Compound & Symmetry & Case & lab value & Method & Remark & Result \\
\hline
zircon-type LuPO4 & - & - & - & r2SCAN+D4 & - & decomposition energy (negative if stable) -189 meV per atom \\
BaPd2Si2 & P4/nmm, No. 129 & - & - & r²SCAN & - & atomic volume 20.9 Å3/atom \\
CsHfO(BO3) & P-62m, No. 189 & temperature: 300 & - & r²SCAN & - & largest principal value of the r2SCAN BTE lattice thermal conductivity tensor at room temperature 6.76 W m-1 K-1; isotope-pure κph at room temperature, averaged over directions (BTE, r2SCAN) 4.64 W m-1 K-1; τ_4ph⁻¹/τ_tot⁻¹ for heat-carrying modes (r2SCAN-BTE, T = 300 K) 7 %; mean free path above which phonons carry half of the heat at room temperature (Boltzmann transport, r²SCAN) 15.7 nm \\
TlInTe2 & R-3m & - & - & r²SCAN & - & net spin moment 0.00 μB/atom \\
Sc3HfSe5 & Cm, No. 8 & - & - & r2SCAN+rVV10 & - & energy width of the hyperbolic regime 0.00 eV; CIELAB chroma C*ab 13; L* 46; a* 2; yellowness (b*) -13; lowest of the three principal plasma energies 3.16 eV \\
Cs2TeO3 & P321, No. 150 & - & - & r2SCAN+rVV10 & - & calculated density 4.76 g/cm³; decomposition energy (negative if stable) -113 meV per atom; cohesive energy (E_coh) 3.77 eV atom⁻¹ \\
γ-CuI & - & temperature: 250 & - & r2SCAN+rVV10 & - & largest principal value of the r2SCAN BTE lattice thermal conductivity tensor at 250 K 7.14 W m-1 K-1; 250 K lattice thermal conductivity (LTC) in the lowest-κ direction from r2SCAN Boltzmann transport calculations 7.14 W m-1 K-1; κL,max/κL,min at 250 K (r2SCAN, BTE) 1.00; isotope-pure κph at T = 250 K, averaged over directions (BTE, r2SCAN) 7.16 W m-1 K-1; mean ratio of phonon line width to phonon frequency at 250 K (DFT-BTE, r2SCAN) 3.2 %; mean free path above which phonons carry half of the heat at 250 K (Boltzmann transport, r²SCAN) 141.1 nm \\
IrSn2 & Fm-3m, No. 225 & - & - & r²SCAN & - & mean absorption cross section per unit volume of a small sphere in water at wavelengths from 700 to 1350 nm 6.9 μm² per μm³; mean absorption cross section per unit volume of a small sphere in water at wavelengths from 400 to 700 nm 20.0 μm² per μm³ \\
LiHfSe2 & P-3m1, No. 164 & - & - & r2SCAN+rVV10 & - & calculated density 7.32 g/cm³; decomposition energy (negative if stable) 14 meV per atom; cohesive energy (E_coh) 4.90 eV atom⁻¹; DOS at EF 0.34 per eV per atom \\
HgF2 & P-62m & - & HgF2 (Fm-3m): volume 14.17 Å³/atom (diffraction) & r2SCAN+D4 & - & atomic volume 12.7 Å3/atom \\
KTa3S6 & P-62m, No. 189 & - & - & r²SCAN & - & energy width ΔE of the transparent range above the lowest plasmon resonance 1.31 eV; energy width of the hyperbolic regime 0.75 eV; CIELAB chroma C*ab 9; L* 54; a* 2; yellowness (b*) -8 \\
ZnI2 & P-4m2, No. 115 & - & - & r2SCAN+rVV10 & - & net spin moment 0.00 μB/atom \\
TaCoSi & Pnma, No. 62 & - & - & r²SCAN & - & RMS Fermi velocity vF,rms 2.23 10⁵ m/s \\
antifluorite K2O & Fm-3m, No. 225 & - & - & DD-r2SCANH & - & smallest vertical gap relative to the band gap Eg, both from DD-r2SCANH 0.49 eV \\
AlBiPo & R-3m, No. 166 & - & - & r2SCAN+rVV10 & - & calculated density 7.02 g/cm³; decomposition energy (negative if stable) 39 meV per atom; cohesive energy (E_coh) 3.02 eV atom⁻¹; DOS at EF 0.01 per eV per atom \\
CaCoB4 & Cmmm & - & - & GGA-PBEsol & - & phonon-limited resistivity along the most conductive direction at room temperature 15.05 micro-ohm cm; resistivity anisotropy ρ_max/ρ_min 2.40; electron-phonon resistivity at 77 K in the Ziman approximation 0.78 micro-ohm cm; phonon-limited TCR at room temperature 0.559 % per K; Drude relaxation time at room temperature 36.3 fs; unscreened plasma energy ħω_p calculated with the PBEsol functional 2.43 eV \\
Re4Se3S5 & P1 & - & - & HSE & - & calculated bandgap 1.61 eV \\
ScIrSb & F-43m, No. 216 & - & - & phonons alone in r2SCAN, at 300 K & - & electron λ_mfp (300 K, r2SCAN) 4.5 nm \\
ordered Ga0.25Al0.75N & Pm, No. 6 & - & - & a calculation of effective masses (r2SCAN on HSE06's structure, without spin-orbit coupling) & - & lowest hole effective mass in any crystal direction 1.09 mₑ; mh* along the heaviest direction 3.08 mₑ; energy separation between the highest and second-highest valence bands at the VBM k-point 0.01 eV; closest approach in energy of the next band to the lowest conduction band in the vicinity of the CBM 1.93 eV; minimum splitting between the top two valence bands near the VBM 0.00 eV \\
Li2ZnAl2 & R-3m, No. 166 & - & - & r2SCAN, for the best-conducting or the mean polarisation & - & energy ħω_pl of the lowest plasma resonance (highest-conductivity or mean polarisation) 13.66 eV \\
Rh2BH & P63/mmc & - & - & r²SCAN & - & atomic volume 9.2 Å3/atom \\
CsInSBr2 & Cmce & - & - & r2SCAN+rVV10 & - & net spin moment 0.00 μB/atom \\
Be2PtSe3 & P-4m2, No. 115 & - & - & r²SCAN & - & atomic volume 18.7 Å3/atom \\
Ti2Hg2C & P-3m1 & - & - & linear response in PBEsol & - & λ 0.24 \\
LiOH & P4/nmm, No. 129 & - & - & r2SCAN+D4, averaged at 300 K & - & mean hole effective mass mh* 3.33 mₑ \\
PbNiO3 & R-3, No. 148 & - & - & r2SCAN+U & - & net spin moment 0.00 μB/atom \\
ZrRh6SiB3 & P-6m2, No. 187 & - & - & a learned potential, harmonic, on a structure that the potential relaxed and DFT didn't & - & minimum optical mode frequency at Γ from a machine-learning force field (MLFF, imaginary modes negative) 42 cm⁻¹; MLIP highest zone-center phonon frequency without the non-analytical correction 454 cm⁻¹; MLIP-predicted frequency of the softest cell-doubling mode (negative for an unstable mode) -41 cm⁻¹; most negative phonon frequency (MLIP, 0 if no imaginary modes) -41 cm⁻¹; maximum phonon frequency (machine-learning potential) 475 cm⁻¹ \\
Sc2Ir3AuZn2 & P4/mmm, No. 123 & NSP calculation & - & r²SCAN & - & formation energy per atom -0.70 eV atom⁻¹ \\
K2Na(BF4)3 & P-3c1, No. 165 & - & - & r2SCAN+rVV10 & without LO-TO splitting & ω_max(Γ) 1155 cm⁻¹ \\
Pr2MgAg3Au4 & R-3m, No. 166 & - & - & a learned potential, quasi-harmonic to first order, on a structure that the potential relaxed and DFT didn't & - & average linear thermal expansion coefficient at room temperature (machine-learning potential) 15.7 ×10⁻⁶ K⁻¹; average Grüneisen parameter at room temperature from a machine-learning potential 2.25; constant-volume temperature derivative of pressure at room temperature from a machine-learned force field 4.37 MPa/K; lattice thermal expansion coefficient (1/a)(da/dT) at room temperature with an ML potential 12.7 ×10⁻⁶ K⁻¹; αb (300 K, MLIP) 12.7 ×10⁻⁶ K⁻¹; MLIP-predicted c-axis CTE at room temperature 21.9 ×10⁻⁶ K⁻¹ \\
Cu3Tl2Al8Pb2 & I4/mmm, No. 139 & - & - & r²SCAN & - & calculated density 6.61 g/cm³; decomposition energy (negative if stable) 55 meV per atom; cohesive energy (E_coh) 3.43 eV atom⁻¹; DOS at EF 0.34 per eV per atom \\
TbCuTe2 & P3m1, No. 156 & - & - & r²SCAN & - & atomic volume 28.2 Å3/atom \\